When Mg(OH)2 (P-3m1) is measured, the volume is 8.20 Å³/atom (diffraction). Calculations on Mg(OH)2 (space group Pmn21) with r2SCAN+D3 yield a volume of 8 Å³ per atom. Experiment gives Br2 Cu3 O4 Sr2 (I4/mmm) a volume of 18.22 Å³/atom (diffraction). Calculations on tetragonal Br2 Cu3 O4 Sr2 (space group I4/mmm) with r2SCAN+rVV10 yield a volume of 18 Å³ per atom. Calculations on Rh8IrAg3Zn12 (space group I4/mmm) with r2SCAN yield a volume of 14 Å³ per atom. With r2SCAN+D4, we obtain for rhombohedral Au3 Bi1 S3 (space group R3c) a volume of 23 Å³ per atom.